Calculated properties

GGA-PBEsol predicts that GePbCSn [P3m1, No. 156] has a ΔHf of 0.9 eV/atom.

GFN1-xTB (tight binding) gives Ga4Al3As7 [Cm] (-1.2% biaxial strain in the (100) plane) a volume per atom of 23 Å3/atom.

LDA (VWN) gives PbCdSe2 [P4mm, No. 99] a DOS near EF (about ±0.2 eV) of 0.183 states/eV per atom and a mean carrier speed at the Fermi energy of 5.416 10⁵ m/s.

GGA-PBE gives cubic Ba2BiSbO6 (+2% axial strain along [111] at fixed cross-section) (remark: doubtful) an electron band mass of 0.29 m₀.

PBE+D3(BJ) predicts that MoSeTe [R3m] has a compression modulus of 53 GPa.

MEAM (force field) gives L11 CoPt [R-3m, No. 166] a volume per atom of 14 Å3/atom. Experiment gives CoPt (P4/mmm) a volume of 13.34 Å³/atom (diffraction).

DFT-LDA predicts that GeSi2 [P3m1, No. 156] (-2.4% isotropic strain within the (11-20) plane) has an E_strained − E_unstrained of 15.31 meV per atom and a half-trace of the in-plane stress tensor (compression negative) of -5.117 GPa.

GFN1-xTB (tight binding) gives SiSn [P3m1, No. 156] a volume per atom of 27 Å3/atom.